Simulation summary

Task: estimate the HSE06 result for CuZnGa$_2$ (Cmcm).
Answer: K$_0$ 77 GPa

Q: What does PET-OMat-S (machine-learned potential) give for Cu$_4$ZnAl (P$\bar{1}$)?
A: The K$_0$ is 124 GPa.

Q: What does N12 give for ZnInPS (R3m)?
A: The K$_0$ is 70 GPa.

Q: What does PBEsol give for InFeRh$_4$Al$_2$ (P4/mmm) (remark: not the ground state)?
A: The K$_0$ is 205 GPa.

Task: estimate the MACE-MPA-0 (machine-learned potential) result for RbAsI4O12 (C2).
Answer: K$_0$ 11 GPa

Q: What does PET-OMAD-S (machine-learned potential) give for SrAg$_2$SeTe (P3m1)?
A: The K$_0$ is 48 GPa.

Q: What does PBEsol give for tetragonal barium molybdate?
A: The K$_0$ is 63 GPa.
When it is measured, the bulk modulus is 56 GPa (scheelite, high-pressure synchrotron powder X-ray diffraction).

Q: What does PET-MAD-S 1.6 (machine-learned potential) give for Rb$_2$CdZnF$_6$ (Fm$\bar{3}$m)?
A: The K$_0$ is 72 GPa.

Q: What does MACE-MPA-0 (machine-learned potential) give for Ca$_2$IrAlO$_6$ (C2/m)?
A: The K$_0$ is 164 GPa.

Task: estimate the SevenNet-l3i5+D3(BJ) (machine-learned potential) result for LaFI$_2$ (P6$_3$/mmc).
Answer: K$_0$ 25 GPa

Q: What does SevenNet-l3i5+D3(BJ) (machine-learned potential) give for triclinic H2AlCl5 (P1, no. 1)?
A: The K$_0$ is 6 GPa.

Q: What does PBEsol give for D019 Ni$_3$In?
A: The K$_0$ is 175 GPa.

Q: What does MACE-MPA-0 (machine-learned potential) give for Pd$_3$Co$_4$Ni (Pm)?
A: The K$_0$ is 179 GPa.

Task: estimate the HSE06 result for CdGa$_2$ (I4/mmm) (on the lattice of InGa2) (remark: doubtful: it relaxed to a cell whose proportions differ from the given one's by over 8%).
Answer: K$_0$ 35 GPa

Task: estimate the PBEsol result for Li$_4$WO$_5$ (I4).
Answer: K$_0$ 73 GPa

Task: estimate the GFN1-xTB (tight binding) result for InAl5P5Sb (Cm).
Answer: K$_0$ 70 GPa

Q: What does MACE-MPA-0 (machine-learned potential) give for Y$_5$NiSe$_4$ (I4/m)?
A: The K$_0$ is 64 GPa.

Task: estimate the r2SCAN result for CoZnAl$_2$ (Cmcm).
Answer: K$_0$ 117 GPa

Q: What does PET-MAD-S 1.6 (machine-learned potential) give for Mg$_4$Cd$_2$STe$_5$ (P3m1)?
A: The K$_0$ is 50 GPa.

Task: estimate the r2SCAN result for hcp Sc (P63/mmc).
Answer: K$_0$ 55 GPa
Experiment gives it a bulk modulus of 56.6 GPa (hexagonal).

Task: estimate the PBEsol result for Hf$_3$NiP (Cmcm).
Answer: K$_0$ 143 GPa

Task: estimate the PET-MAD-S 1.6 (machine-learned potential) result for MgHg$_4$Zn$_3$Se$_8$ (P3m1).
Answer: K$_0$ 51 GPa

Q: What does MACE-MPA-0 (machine-learned potential) give for Fe5Pt2 (C2/m)?
A: The K$_0$ is 196 GPa.

Q: What does MACE-MPA-0 (machine-learned potential) give for Fe$_6$BGe$_2$ (P$\bar{6}$2m)?
A: The K$_0$ is 157 GPa.

Q: What does PBEsol give for LiLa$_2$AuO$_2$Te$_2$ (P$\bar{4}$m2) (on the lattice of LiLa2AuO2Se2)?
A: The K$_0$ is 109 GPa.

Q: What does PBEsol give for Ag$_8$Ge (I4/mmm) (on the lattice of Pd8Ge)?
A: The K$_0$ is 239 GPa.

Task: estimate the HSE06 result for Y$_3$NiIn$_5$ (P$\bar{6}$2m).
Answer: K$_0$ 74 GPa

Q: What does PBEsol give for SrLa$_2$Te$_2$F$_4$ (I4/mmm)?
A: The K$_0$ is 75 GPa.

Task: estimate the MACE-MPA-0 (machine-learned potential) result for V3Fe4 (I4/mmm).
Answer: K$_0$ 173 GPa

Task: estimate the PBEsol result for TiCoBi (F-43m).
Answer: K$_0$ 138 GPa

Task: estimate the PBEsol result for potassium lutetium sulfide (KLuS$_2$) (P6$_3$/mmc).
Answer: K$_0$ 49 GPa

Q: What does PET-OMat-S (machine-learned potential) give for Sr2GaSiAs (P21/m)?
A: The K$_0$ is 34 GPa.